{"compound": "2H-CuO2Sc", "space_group": "P63/mmc, no. 194", "system": "-1.2% biaxial strain in the (10-10) plane", "method": "B3LYP", "calculated direct gap E_g,dir [eV]": 4.138, "experiment": "unstrained CuO2Sc (3-layer polytype, R-3m): optical gap = 3.88 eV (powder, UV-vis absorption spectra)"}
{"compound": "K2NbO6Ta", "space_group": "P4/mmm, no. 123", "method": "mBJ", "remark": "doubtful", "hole effective mass (harmonic mean over directions) [m₀]": 2.065}
{"compound": "ScAsSe2Te", "system": "sheet", "method": "GGA-PBEsol", "mean nearest-neighbour distance [Å]": 2.719, "separation of the outermost nuclei along the surface normal [Å]": 6.523, "cell parameter a [Å]": 3.850, "average As-site bond length (6 nearest neighbors) [Å]": 2.729}
{"compound": "ThSbTe", "space_group": "P4/nmm", "system": "+2% biaxial strain in the (100) plane", "method": "LDA", "strain-induced change in total energy [meV atom⁻¹]": 6.345, "avg. in-plane stress (+ = tension) [GPa]": 1.856}
{"compound": "AlO3Ti", "space_group": "R3c, no. 161", "method": "r²SCAN", "ΔH_f [eV per atom]": -3.16}
{"compound": "Cu2Mg Laves phase", "system": "at 15 GPa", "method": "RPBE", "average volume per atom [Å3/atom]": 13.3, "experiment": "Cu2Mg (Fd-3m) at ambient pressure: volume = 14.42 Å³/atom (diffraction)"}
{"compound": "MgAlCH", "space_group": "P4/mmm, no. 123", "method": "PBE+D3", "near-Fermi-level density of states (DOS, window half-width ≈ 0.2 eV) [states/eV per atom]": 0.103}
{"compound": "GeHfO10W2", "space_group": "Pmm2, no. 25", "system": "-2% biaxial strain in the (001) plane", "method": "SevenNet-l3i5 (machine-learned potential)", "average volume per atom [Å3/atom]": 12.7}
{"compound": "Cd2MgTe4Zn", "space_group": "Cm, no. 8", "method": "GLLB-SC", "m_e* [m₀]": 0.12}
{"compound": "Al5Rh2Ru3", "space_group": "P4/mmm, no. 123", "system": "+2% biaxial strain in the (100) plane", "method": "GGA-PBEsol", "average volume per atom [Å3/atom]": 13.5}
{"compound": "PbTiCl6", "space_group": "R3", "method": "PET-OMat-S+D3(BJ) (machine-learned potential)", "frequency of the lowest Γ-point optical mode (negative values denote imaginary frequencies) [cm-1]": 37.85}
{"compound": "CsCuF2", "space_group": "R-3m", "method": "GGA-PBE", "calculated energy band gap [eV]": 0.43}